Computed values

Calculations on GaAl3PAs3 (space group P3m1) with B3PW91 yield a calculated band gap of 2.51 eV.
With HSE06, we obtain for TiZrSn2As2 (space group P4mm) a heat of formation of -0.44 eV per atom.
With r2SCAN+D3(BJ), we obtain for CoAsO4 (space group C2/m) (-1.2% biaxial strain parallel to (100)) a longest As–neighbour distance in the first coordination sphere of 1.879 Å and an out-of-plane strain ε_⊥ for the (100) orientation of 0.779 %.
Calculations on ordered Ge0.5Si1.5C3 (space group Cm) (pressure: 5 GPa) with PET-OMAD-S (machine-learned potential) yield a min. optical phonon freq. at Γ (imag. as negative) of 130.3 1/cm.
With r2SCAN, we obtain for Ba2ReH7 (space group Cm) (+0.8% biaxial strain parallel to (001)) (remark: without LO-TO splitting) a highest phonon wavenumber at q = 0 (without LO–TO splitting) of 1998 1/cm.
Calculations on cobalt(III) bromide (space group C2/m) (same cell size and shape as IrBr3) with BEEF-vdW yield a calculated minimum direct band gap of 0.877 eV.
With r2SCAN, we obtain for ScSe (space group F-43m) a heat of formation of -1.49 eV per atom.
Calculations on K2Na2SSe (space group P4mm) with HSE06 yield a cell volume per atom of 27.5 A^3/atom.
With PET-OMat-S (machine-learned potential), we obtain for NaLuTe2 (space group P-3m1) (remark: without LO-TO splitting) a highest phonon wavenumber at q = 0 (without LO–TO splitting) of 167 1/cm.
With PET-OMat-S (machine-learned potential), we obtain for zinc telluride (pressure: 2 GPa) a cell volume per atom of 28.3 A^3/atom. Experiment gives ZnTe (F-43m) at ambient pressure a volume of 28.22 Å³/atom (diffraction).
Calculations on Heusler Co2MnSb (space group Fm-3m) (at 1.5 GPa) with PBEsol+DMFT yield a highest long-lived on-site d-electron moment in the paramagnetic (PM) phase of 3.586 μ_B and a largest equal-time local magnetic moment of any d shell of 3.724 μ_B.
With rVV10, we obtain for V2MoS5Te (space group P3m1) (same cell size and shape as W2MoS5Te) a calculated band gap of 0.00 eV.